[revTPSS] Pb2SeTe (space group P2/m), (110) surface, 11.5 Å film: theoretical smallest direct gap = 0.742 eV; vs measured: bulk PbSe0.5Te0.5 (alloy, Fm-3m): band gap = 0.3 eV (300 K, optical gap)